First-principles data

chalcopyrite-type ZGP
functional: DFT (r2SCAN)
theoretical band gap: 1.43 eV
experiment: band gap = 2.2 eV

gamma-copper(II) pyrovanadate
functional: DFT (HSE06)
band gap of the HSE06 run from which G0W0 starts: 3.44 eV

hexagonal LiCu₂Sn (P6₃/mmc, No. 194)
functional: DFT (r2SCAN)
theoretical band gap: 0.00 eV

orthorhombic Sc₃Ag₄Al₄(110) surface (Immm, No. 71)
functional: DFT (r2SCAN)
surface energy: 1.33 J/m²

triclinic Li₇W₅O₁₆ (P1, No. 1)
functional: r²SCAN+U
theoretical band gap: 1.70 eV

orthorhombic MgRuO₄ (Cmcm, No. 63)
functional: DFT (r2SCAN)
bulk modulus: 59 GPa

tetragonal Hf₃SiO₈ (I4̄2m, No. 121)
functional: DFT (r2SCAN)
density: 9.07 g/cm³
energy above competing phases: 58 meV/atom
cohesive energy: 7.44 eV/atom

SnVO4 (P2/c)
functional: hybrid DFT (HSE06)
volume: 10.7 Å³ per atom

monoclinic Ba₃SrMg₂Si₄O₁₄ (Cm, No. 8)
functional: diffusion Monte Carlo on cohesion (with LDA's fixed nodes, against r²SCAN)
correction by diffusion Monte Carlo to the cohesive energy: -0.04 eV per atom

orthorhombic NiPt₂ (Pnma, No. 62)
functional: DFT (r2SCAN)
volume: 14.0 Å³ per atom

wurtz-stannite Li₂CdGeO₄
functional: DFT (r2SCAN)
formation energy: -1.94 eV per atom

monoclinic manganese(II) tungstate (P2/c, No. 13)
functional: hybrid DFT (HSE06)
Young's modulus in HSE06: 132 GPa
shear modulus in HSE06: 49 GPa
bulk modulus in HSE06: 134 GPa
Young's modulus over density: 18.3 GPa cm³/g
experiment: bulk modulus = 131 GPa (single crystal, high-pressure single-crystal diffraction of Macavei and Schulz)

Mn5Co2 (R-3m), (10-14) surface
functional: DFT (r2SCAN)
surface energy: 2.23 J/m²

hexagonal YFeCo₃B (P6/mmm, No. 191)
functional: DFT (r2SCAN)
magnetic moment: 0.00 μB per atom
experiment: saturation moment per atom = 0.717 μB

cubic Cs₂KSbF₆ (Fm3̄m, No. 225)
functional: DFT (r2SCAN)
formation energy: -2.79 eV per atom

Ruddlesden-Popper SrLa₂Al₂O₇, along: 0 0 1
functional: DFT (r2SCAN)
ideal tensile strength: 16.2 GPa
tensile strain at the peak stress: 13 %